DFT results

## InPt2MgBa (I-4m2)
r2SCAN meta-GGA results
density: 9.453 g/cm³
mean distance to the nearest neighbour: 2.872 Å
lattice constant a: 4.425 Å
lattice constant c: 11.96 Å
mean distance from the In site to its 4 nearest neighbours: 2.746 Å

## L21 AlFe2Nb, biaxial ε∥ = -1%, (110) plane
HSE06 hybrid DFT results
density: 7.814 g/cm³
mean distance to the nearest neighbour: 2.506 Å
shortest distance from Nb to its first shell of neighbours: 2.507 Å
longest distance from Nb to its first shell of neighbours: 2.531 Å
strain normal to the (110) plane: 0.520 %

## Na2PtBr6 (R-3)
r2SCAN+D3(BJ) results
density: 4.822 g/cm³
mean distance to the nearest neighbour: 2.588 Å
lattice constant a: 7.019 Å
lattice constant c: 17.45 Å
mean distance from Br to its nearest neighbour: 2.491 Å

## YZrCu2In2 (P-6m2)
r2SCAN meta-GGA results
density: 7.281 g/cm³
mean distance to the nearest neighbour: 2.729 Å
lattice constant a: 4.464 Å
lattice constant c: 7.096 Å
mean distance from the In site to its 3 nearest neighbours: 2.620 Å

## AlInTe3 (P21/m)
r2SCAN meta-GGA results
density: 4.723 g/cm³
mean distance to the nearest neighbour: 2.699 Å
lattice constant a: 8.529 Å
lattice constant b: 4.149 Å
lattice constant c: 10.70 Å
β of the conventional cell: 103.0 °

## Al4CuAg (R-3m)
r2SCAN meta-GGA results
density: 4.533 g/cm³
mean distance to the nearest neighbour: 2.492 Å
lattice constant a: 4.153 Å
lattice constant c: 20.55 Å
mean distance from the Ag site to its 8 nearest neighbours: 2.608 Å

## Cd5SSe2Te2 (R3m)
DFT (PBEsol) results
density: 7.098 g/cm³
mean distance to the nearest neighbour: 2.827 Å
lattice constant a: 4.022 Å
mean distance from the Cd site to its 6 nearest neighbours: 2.870 Å

## SnHfSe4 (P2/m)
r2SCAN+D3(BJ) results
density: 6.531 g/cm³
mean distance to the nearest neighbour: 2.678 Å
mean distance from Sn to its 6 nearest neighbours: 2.713 Å
mean distance from Hf to its 6 nearest neighbours: 2.683 Å

## Pt3Ag (P-6m2)
r2SCAN meta-GGA results
density: 18.32 g/cm³
mean distance to the nearest neighbour: 2.751 Å
lattice constant a: 2.751 Å
lattice constant c: 9.582 Å
mean distance from the Pt site to its 12 nearest neighbours: 2.810 Å

## Mo2NbW6Ta3 (Immm)
r2SCAN meta-GGA results
density: 16.28 g/cm³
mean distance to the nearest neighbour: 2.753 Å
lattice constant a: 4.511 Å
lattice constant b: 9.081 Å
lattice constant c: 9.613 Å
mean distance from Mo to its 8 nearest neighbours: 2.755 Å

## Ti3TaSb2P2 (P3m1)
r2SCAN meta-GGA results
density: 7.211 g/cm³
mean distance to the nearest neighbour: 2.541 Å
lattice constant a: 3.658 Å
lattice constant c: 12.52 Å
mean distance from the Ta site to its 3 nearest neighbours: 2.471 Å

## Ga2Ta4CN (P-3m1)
r2SCAN meta-GGA results
density: 13.30 g/cm³
mean distance to the nearest neighbour: 2.338 Å
lattice constant a: 3.022 Å
lattice constant c: 14.03 Å
mean distance from the Ga site to its 12 nearest neighbours: 2.911 Å

## CdBeSSe (Pmc21)
r2SCAN meta-GGA results
density: 4.634 g/cm³
mean distance to the nearest neighbour: 2.256 Å
lattice constant a: 3.843 Å
lattice constant b: 6.866 Å
lattice constant c: 6.315 Å
mean distance from the Be site to its 4 nearest neighbours: 2.205 Å

## Al2Cu6B (Fm-3m)
r2SCAN meta-GGA results
density: 6.943 g/cm³
mean distance to the nearest neighbour: 2.119 Å
lattice constant a: 7.529 Å
mean distance from the Cu site to its first shell of neighbours: 1.964 Å

## MoSiB4 (Immm)
DFT (PBEsol) results
density: 5.381 g/cm³
mean distance to the nearest neighbour: 1.924 Å
lattice constant a: 2.937 Å
lattice constant b: 5.305 Å
lattice constant c: 6.625 Å
mean distance from the Si site to its 12 nearest neighbours: 2.379 Å

## Hg5S2Se2Te (I-4m2)
r2SCAN meta-GGA results
density: 7.693 g/cm³
mean distance to the nearest neighbour: 2.647 Å
lattice constant a: 4.380 Å
lattice constant c: 30.43 Å
mean distance from the Hg site to its 4 nearest neighbours: 2.669 Å

## InAsO4 (Cmmm)
r2SCAN meta-GGA results
density: 6.387 g/cm³
mean distance to the nearest neighbour: 1.875 Å
lattice constant a: 6.422 Å
lattice constant b: 6.813 Å
lattice constant c: 3.016 Å
mean distance from the In site to its 6 nearest neighbours: 2.126 Å

## AuV5 (Cmmm)
r2SCAN meta-GGA results
density: 9.041 g/cm³
mean distance to the nearest neighbour: 2.497 Å
lattice constant a: 4.411 Å
lattice constant b: 12.26 Å
lattice constant c: 3.067 Å
mean distance from the Au site to its 8 nearest neighbours: 2.693 Å

## Ca2BrF3 (Pn-3m)
r2SCAN meta-GGA results
density: 3.253 g/cm³
mean distance to the nearest neighbour: 2.620 Å
lattice constant a: 6.051 Å
mean distance from F to its 4 nearest neighbours: 2.620 Å
mean distance from Br to its 4 nearest neighbours: 2.620 Å

## double perovskite Ba2MgWO6 (Fm-3m)
r2SCAN meta-GGA results
density: 7.200 g/cm³
mean distance to the nearest neighbour: 2.138 Å
lattice constant a: 8.113 Å
mean distance from the Mg site to its 6 nearest neighbours: 2.125 Å
experimental value: a = 8.112 Å (diffraction)

## SnAu2Y (I4/mmm)
r2SCAN meta-GGA results
density: 11.65 g/cm³
mean distance to the nearest neighbour: 3.031 Å
lattice constant a: 4.952 Å
lattice constant c: 6.993 Å
mean distance from the Au site to its 14 nearest neighbours: 3.232 Å

## WMnRuAl (F-43m)
r2SCAN meta-GGA results
density: 11.41 g/cm³
mean distance to the nearest neighbour: 2.588 Å
lattice constant a: 5.978 Å
mean distance from the Ru site to its 8 nearest neighbours: 2.588 Å

## Al4SeS3Cl4 (P3m1)
HSE06+D3 results
density: 2.385 g/cm³
mean distance to the nearest neighbour: 2.161 Å
lattice constant a: 7.324 Å
lattice constant c: 6.368 Å
mean distance from S to its 3 nearest neighbours: 2.304 Å
mean distance from Se to its 3 nearest neighbours: 2.416 Å

## Ni2GdB2C (I4/mmm)
DFT (PBEsol) results
density: 8.002 g/cm³
mean distance to the nearest neighbour: 1.851 Å
lattice constant a: 3.542 Å
lattice constant c: 10.20 Å
mean distance from the Gd site to its 4 nearest neighbours: 2.505 Å
experimental value: a = 3.575, c = 10.354 Å (diffraction)